First-principles data

Formula & Symmetry & Case & observed & Theory & Remark & Result \\
\hline
Al2GeSe & I-42d & (110) surface & - & r2SCAN+rVV10 & - & semi-local DFT electron affinity (EA) 3.84 eV; ionization potential (semilocal DFT) 5.27 eV \\
(011)-oriented Y$_{12}$Cu$_5$Bi surface & Immm, orthorhombic & - & - & r²SCAN & perhaps lowered by a distortion & surface energy per unit area 1.03 J m-2 \\
IrZn$_7$Ge$_8$As$_{12}$P$_4$ & P1, triclinic & - & - & HSEsol & - & maximum magnetic moment on an individual atom 0.06 μB; saturation magnetization 0.01 T \\
Ba$_2$TeSe$_3$ & Immm, orthorhombic & neutral Se vacancy & - & r2SCAN+rVV10 & - & change in net spin moment caused by a single vacancy 0.00 μB \\
NdPd₃S₄ & Pm3̄n & (221) facet & - & r²SCAN & - & surface energy per unit area 0.89 J m-2 \\
BiVSb14Te24 & Cm & - & - & r2SCAN+rVV10 & - & bulk modulus B 31 GPa \\
CsAsBr4 & C2/m & neutral Br vacancy, Br-rich & - & r2SCAN+rVV10 & - & defect formation energy 1.68 eV \\
Ba(SCN)Cl & P21/m & - & volume 23.32 Å³/atom (diffraction) & r²SCAN & - & volume 23.6 Å^3/atom \\